First-principles data

ScZr2C3 (space group P-3m1); DFT-PBEsol; mean linear thermal expansion coefficient at 300 K (full QHA, PBEsol): 6.4 ×10⁻⁶ K⁻¹; degree of compensation of positive thermal expansion by NTE modes at T = 300 K, calculated with PBEsol: 0.0 %
TlAg4Te3 (space group P4/mmm); DFT (r2SCAN); D_calc: 7.80 g/cm^3; formation energy with respect to competing phases: 18 meV atom⁻¹; crystal binding energy relative to isolated atoms: 2.69 eV/atom; D(EF): 0.32 per eV per atom
Cu2MgSiSe4 (space group I-4); hybrid DFT (HSE06); average volume per atom: 22.3 Å^3/atom [experiment: Cu2MgSiSe4 (Pmn21): volume 21.98 Å³/atom (293 K, diffraction)]
LiLuO2 (space group I41/amd); DFT (r2SCAN); D_calc: 7.45 g/cm^3; formation energy with respect to competing phases: 8 meV atom⁻¹; crystal binding energy relative to isolated atoms: 6.03 eV/atom
ordered CuBr0.5Cl0.5 (space group P-4m2); r2SCAN+D4; calculated bandgap energy: 0.97 eV
Sr4As2O (space group I4/mmm), element: Sr; r2SCAN+rVV10, harmonic; frequency of the lowest-lying optic mode at the Brillouin-zone centre (r²SCAN, imaginary taken as negative): 61 cm-1; highest zone-centre mode frequency from r²SCAN, neglecting LO–TO splitting: 367 cm-1; r2SCAN minimum phonon frequency ω_min over cell-doubling modes (< 0 if imaginary): 28 cm-1; frequency of the most unstable phonon mode from r2SCAN (negative, or 0 if all modes are stable): 0 cm-1; maximum phonon frequency (r2SCAN): 459 cm-1; mean phonon wavenumber at the r²SCAN level: 142 cm-1
lanthanum(III) tungstate (La2W3O12) (space group Pbcn); DFT (r2SCAN) (remark: without LO-TO splitting); ω_max(Γ): 1001 cm-1 [experiment: La2W3O12 (alpha, modulated scheelite-type, C2/c): highest zone-centre phonon 950 cm⁻¹ (powder, 300 K, Raman scattering)]
AgPaO3 (space group R-3c); DFT (r2SCAN); average volume per atom: 14.8 Å^3/atom
NbS2Br2 (space group C2/m); derived from perturbation theory for the dielectric response (r2SCAN); birefringence in the layer plane: 0.131
wurtzite lithium fluoride; DFT (r2SCAN); bulk modulus (K): 58 GPa; shear modulus G: 22 GPa; Young's modulus E: 58 GPa [experiment: LiF (Fm-3m): bulk modulus 65 GPa (isothermal, static compression), shear modulus 48.5 GPa; LiF (cubic, Fm-3m): Young's modulus 116 GPa (293 K, polycrystal average from single-crystal data)]
perovskite scandium chromite; harmonic phonons (r2SCAN+U, with PBEsol+U's Born charges); r2SCAN+U frequency of the lowest zone-center optical mode (imaginary reported as negative): 98 cm-1; r2SCAN+U maximum zone-center phonon frequency without the nonanalytic correction: 714 cm-1; wavenumber of the softest cell-doubling mode from r²SCAN+U (negative when imaginary): 90 cm-1; imaginary soft-mode frequency from r2SCAN with a Hubbard U correction (most negative value, 0 if none): 0 cm-1; maximum phonon frequency ω_max calculated with r²SCAN+U: 756 cm-1; centroid of the r2SCAN+U phonon DOS: 395 cm-1
CsInBr3 (space group P21/c); hybrid DFT (HSE06); calculated smallest direct band-gap energy Eg,dir: 3.93 eV